Simulation summary

At the r2SCAN level, marcasite-type osmium diphosphide (space group Pnnm) (+0.8% axial strain in the [010] direction) (remark: without LO-TO splitting) shows a highest phonon wavenumber at q = 0 (without LO–TO splitting) of 531 cm-1.

According to Tersoff (force field), GeSi₃ (space group P4̄m2) (ε_biax = -4.5% in the (001) plane) (remark: without LO-TO splitting) has a highest phonon wavenumber at q = 0 (without LO–TO splitting) of 549 cm-1. In experiments on Si0.75Ge0.25 (diamond-type random alloy, Fd-3m), the highest zone-centre phonon is 502 cm⁻¹ (film, 300 K, Raman scattering).

According to r2SCAN, PaIr3 (space group Pm-3m) (-2.4% biaxial strain in the (001) plane) (remark: without LO-TO splitting) has a highest phonon wavenumber at q = 0 (without LO–TO splitting) of 183 cm-1.

At the PBEsol level, cubic BaSnO3 (space group Pm-3m) (-1% uniaxial strain along [111]) (remark: without LO-TO splitting) shows a highest phonon wavenumber at q = 0 (without LO–TO splitting) of 621 cm-1. Experiment gives BaSnO3 (cubic perovskite, Pm-3m) a highest zone-centre phonon of 723 cm⁻¹ (single crystal, LO3 mode, flux-grown, far-IR spectroscopy).